First-principles data

Crystal; Space group; Theory; Remark; Highest phonon wavenumber at q = 0 (without LO–TO splitting) [cm-1]; measured
Cu3TaTe3S; R3m; HSEsol; without LO-TO splitting; 416; -
Ba3BP3O12; Ibca; PBE0; without LO-TO splitting; 1187; -
Dy(OH)2Br; P21/m; r2SCANh; without LO-TO splitting; 3751; -
CsCuO; Cmcm; r2SCAN; without LO-TO splitting; 622; -
CaHoV2O6; P2_1; r2SCAN+U; without LO-TO splitting; 671; -
Sr3Al3TaSi2O14; P321; r2SCANh; without LO-TO splitting; 1013; -
MgZnS2; P-4m2; HSEsol; without LO-TO splitting; 354; -
HfSnSi4O12; C2/c; r2SCAN; without LO-TO splitting; 1153; -
MgCd2Se2S; Cmc21; r2SCAN; without LO-TO splitting; 343; -
tristrontium aluminate (Sr3Al2O6); P2_1; HSE06; without LO-TO splitting; 854; -
LiCuO; I4/mmm; r2SCAN; without LO-TO splitting; 625; -
Ca2Ti3O8; C2/m; r2SCANh; without LO-TO splitting; 710; -
InPS4; I-4; HSE06; without LO-TO splitting; 564; -
anhydrite (anhydrous calcium sulfate); Cmcm; r2SCAN; without LO-TO splitting; 1160; highest zone-centre phonon 1160 cm⁻¹ (Raman)
Cu2CdSiTe3S; Cm; r2SCANh; without LO-TO splitting; 448; -
Ca6TiO8; Fm-3m; r2SCANh; without LO-TO splitting; 600; -
Mg2CdZn2Te5; C2; r2SCAN+rVV10; without LO-TO splitting; 260; -
Sr3Hf2O7; Ccce; PBE0; without LO-TO splitting; 826; -
KCuZnTe2; I-4m2; r2SCAN+rVV10; without LO-TO splitting; 187; -
Ra2Mn(OH)6; P2_1/c; r2SCAN+U; without LO-TO splitting; 3723; -
CdBe4Te5; I-4m2; HSEsol; without LO-TO splitting; 530; -
Ca4MnO5; I4/m; r2SCAN+U; without LO-TO splitting; 432; -
Zn3BeS4; R3m; B3LYP; without LO-TO splitting; 588; -
Ba3Hf2O7; I4/mmm; r2SCAN; without LO-TO splitting; 675; -
LiTaO3; R-3c; B3LYP; without LO-TO splitting; 908; -
Zn2SnS4; I-4; r2SCANh; without LO-TO splitting; 365; -
BaW2O6; C2/m; HSE06; without LO-TO splitting; 787; -
cadmium thiogallate (CdGa2S4); -; r2SCAN; without LO-TO splitting; 363; highest zone-centre phonon 363 cm⁻¹ (single crystal, room-temperature Raman)
Mg4Se3S; R3m; r2SCAN+rVV10; without LO-TO splitting; 375; -
Ca3Ge2As4; P2_1/c; r2SCAN+rVV10; without LO-TO splitting; 294; -
MgCd2Se3; Imm2; r2SCAN; without LO-TO splitting; 281; -
NbV2O6; P1; r2SCAN+U; without LO-TO splitting; 810; -